Simulation summary

Mo3S4Se2, substitutional Cl on the S site (site 3 of 4) in a sheet, 1 in 12 | PBE | total spin magnetic moment of the cell: 1 μ_B | maximum local spin moment: 0.465 μ_B
monoclinic InGaO3 (C2/m), (100) surface, 19.4 Å film | PBE | calculated minimum direct energy gap: 1.639 eV [measured: bulk InGaO3 (β-Ga2O3 type, C2/m): band gap 3.3 eV (approximate)]
HgCd2Te3 (Pm, No. 6) | PBEsol+D3 | formation enthalpy: -0.20 eV atom⁻¹
WMoO4Cl4 (Pm, No. 6) | rev-vdW-DF2 | formation enthalpy: -1.68 eV atom⁻¹
MoS2 (molybdenum disulfide), neutral Mo antisite on the S site in a sheet, 36-atom cell | r2SCAN | height difference Δz between the highest and lowest atoms: 3.525 Å | average outward relaxation of the first-neighbor shell around the defect: 0.034 Å | largest displacement of a host atom: 0.112 Å
Sr2N (strontium subnitride) (R-3m, No. 166), (11-20) surface, 5.7 Å film | PBE (remark: doubtful: it includes the strain energy of another functional's geometry) | surface energy σ: 0.64 J m-2
ordered CdTe0.5Se0.5 (P-4m2, No. 115) | PET-MAD-S 1.6 (machine-learned potential) | volume per atom: 32.0 Å3/atom
AlGaAs2 (Cm), (010) surface, 7.9 Å film | rSCAN | conduction band minimum below the vacuum level: 3.80 eV
ordered GeS0.5Se0.5 (P2_1/m, No. 11) | LDA | calculated minimum direct energy gap: 1.007 eV [measured: GeS0.5Se0.5 (alloy, Pnma): smallest direct gap 1.38 eV (polarised absorption and photoreflectance)]
NbWS2Se2 (Cm) | PW91 | electronic DOS in a window of about ±0.2 eV centered on the Fermi energy: 0.493 states/eV per atom
ordered NiGe0.5Si0.5 (P2_1/m, No. 11), (010) surface, 5.1 Å film | PET-OMat-S (machine-learned potential) | surface energy σ: 1.46 J m-2
vulcanite copper monotelluride | rVV10 | electronic DOS in a window of about ±0.4 eV centered on the Fermi energy: 0.442 states/eV per atom